Computed values

formula, symmetry, case, experimental value, theory, remark, result
tetragonal Ba3O9Ti2Zr, P4/mmm, +4.5% shear strain between [100] and [001], -, DFT-PBE, -, calculated lowest direct band-gap energy E_dir 1.824 eV
tetragonal ordered Cd0.5Zn0.5S, P-4m2, -, -, AM05+U, -, calculated lowest direct band-gap energy E_dir 1.715 eV
rhombohedral ordered Sn0.25Si0.75, R3m, -, -, DFT-PBEsol, doubtful: the gap is so narrow that the bands may be crossed or inverted, calculated band gap E_g 0.06 eV
NiFe, P4mm, -1.5% biaxial strain in the (001) plane, unstrained NiFe (P4/mmm): volume = 11.49 Å³/atom (diffraction), DFT-PBE, -, V/N 11.1 Å³ per atom
orthorhombic C7Hf3Nb2Ti2, Imm2, -, -, MACE-MPA-0 (machine-learned potential), -, ΔE_f -0.84 eV atom⁻¹
orthorhombic Mg4Mn2Pr5, Pbam, -, -, DFT-PBE, -, ΔE_f 0.05 eV atom⁻¹
ScGaO3, R32, -, -, DFT-PBEsol, -, cell parameter a 5.154 Å; c 13.93 Å; D_calc 5.059 g/cc; mean nearest-neighbour distance 1.994 Å
cubic ordered In0.75Ga0.25P, I-43m, -, -, DFT (LDA), -, DOS near E_F (about ±0.2 eV) 0.366 states/eV per atom
tetragonal Cu9InSbSn, P4mm, -, -, DFT-PBE, -, D_calc 8.731 g/cc; mean nearest-neighbour distance 2.736 Å; cell parameter a 3.878 Å; c 11.73 Å; average of the 12 shortest interatomic distances from the Cu site 2.749 Å
ordered PtSe0.25S1.75, -, "freestanding sheet, +0.5% biaxial strain in its plane", -, DFT-PBE, doubtful, electron affinity 4.73 eV
Br6PbTi, -, "freestanding sheet, +1.6% uniaxial strain along a shortest lattice vector", -, DFT-PBE, -, valence band maximum below the vacuum level 6.57 eV
WS3, Pm-3m, +1.5% biaxial strain in the (001) plane, -, optB88-vdW, without LO-TO splitting, highest-frequency Γ mode without LO–TO splitting 363 cm-1
trigonal AlCuRh, P3m1, at 9 GPa, -, DFT (r2SCAN), without LO-TO splitting, highest-frequency Γ mode without LO–TO splitting 393 cm-1
trigonal ordered Ge0.25Si0.75O2, P321, P321 order with 12% unlike pairs, -, DFT-PBE, -, V/N 16.8 Å³ per atom
BaTi2HfO6, P4/mmm, at 16 GPa, -, revTPSS, -, DOS near E_F (about ±0.2 eV) 0.427 states/eV per atom
tin(II) selenide (SnSe), -, freestanding sheet, -, RPBE, without LO-TO splitting, highest-frequency Γ mode without LO–TO splitting 193 cm-1
trigonal Hf3N6Nb2Ti, P-3m1, +0.75% biaxial strain in the (0001) plane, -, DFT (r2SCAN), -, cell parameter a 3.167 Å; c 15.27 Å; D_calc 10.68 g/cc; mean nearest-neighbour distance 2.215 Å; minimum distance from N to its nearest neighbors 2.204 Å; d_max from N to its first coordination shell 2.268 Å
orthorhombic dicalcium ruthenate (Ca2RuO4), Cmce, -, -, MACE-MPA-0 (machine-learned potential), -, ΔE_f -2.26 eV atom⁻¹
cubic ordered Cd0.25Hg0.75Te, P-43m, -, -, Stillinger-Weber (force field), -, Hill-averaged shear modulus G_H 15.72 GPa; aggregate Young's modulus Y (VRH) 41.97 GPa; single-crystal elastic constant C11 58.23 GPa; single-crystal elastic constant C12 34.48 GPa; single-crystal elastic constant C44 18.96 GPa; ν (Hill average) 0.335
tetragonal Al7LaN8, P4/mmm, -, -, PET-OMat-S (machine-learned potential), -, single-crystal elastic constant C44 29.14 GPa
SrFeCO2, P4/mmm, -3% uniaxial strain along [001], -, DFT-PBEsol, -, DOS near E_F (about ±0.2 eV) 0.338 states/eV per atom; spin polarization near the Fermi level -3.55 %; maximum atom-resolved spin moment 1.838 μ_B; longitudinal stress in uniaxial tension (+) or compression (−) -13.34 GPa
omega-titanium, -, +1% biaxial strain in the (10-10) plane, unstrained Ti (P63/mmc): volume = 17.64 Å³/atom (diffraction), GFN1-xTB (tight binding), -, V/N 18.4 Å³ per atom
Zn2SSe, Pmn21, -, -, DFT-PBEsol, without LO-TO splitting, highest-frequency Γ mode without LO–TO splitting 320 cm-1
rock-salt CdS, Fm-3m, -, CdS (F-43m): volume = 24.81 Å³/atom (diffraction), DFT-PBEsol, -, V/N 19.6 Å³ per atom